compound  space group  system  theory  remark  result  experiment
CaF2-type CoSi$_{2}$  -  -  PET-OMAD-S (machine-learned potential)  -  cell volume per atom 12.5 A^3/atom  volume = 12.87 Å³/atom (diffraction)
tetragonal NbRuNiSi$_{2}$  I$\bar{4}$m2  -  LDA  -  density of states within about 0.2 eV of the Fermi energy 0.537 states/eV per atom  -
rhombohedral BaCO$_{3}$  R3m  -  r²SCAN  -  calculated energy band gap 5.20 eV  -
tetragonal Ge$_{5}$Si  I$\bar{4}$m2  -  GFN1-xTB (tight binding)  -  cell volume per atom 23.9 A^3/atom  -
CsCl-type ScRu  -  +1% biaxial strain in the (001) plane  PBE  without LO-TO splitting  ω$_{max}$(Γ) 206 cm^-1  -
trigonal TiVCN  P3m1  -  r²SCAN  -  calculated energy band gap 0.00 eV  -
K  Im-3m  -  PBEsol  -  density of states within about 0.4 eV of the Fermi energy 0.758 states/eV per atom; shear modulus (VRH average) 1.31 GPa; modulus of elasticity (Hill average) 3.52 GPa; elastic modulus C$_{11}$ 4.22 GPa; elastic modulus C$_{12}$ 3.52 GPa; elastic modulus C$_{44}$ 2.88 GPa  shear modulus = 1.3 GPa (bcc), Young's modulus = 3.4 GPa, C11 = 3.7 GPa (300 K), C12 = 3.14 GPa (bcc, single crystal, 298 K), C44 = 1.9 GPa
hexagonal La$_{2}$O$_{2}$S  P$\bar{3}$m1  at 4 GPa  PBEsol  without LO-TO splitting  ω$_{max}$(Γ) 414 cm^-1  -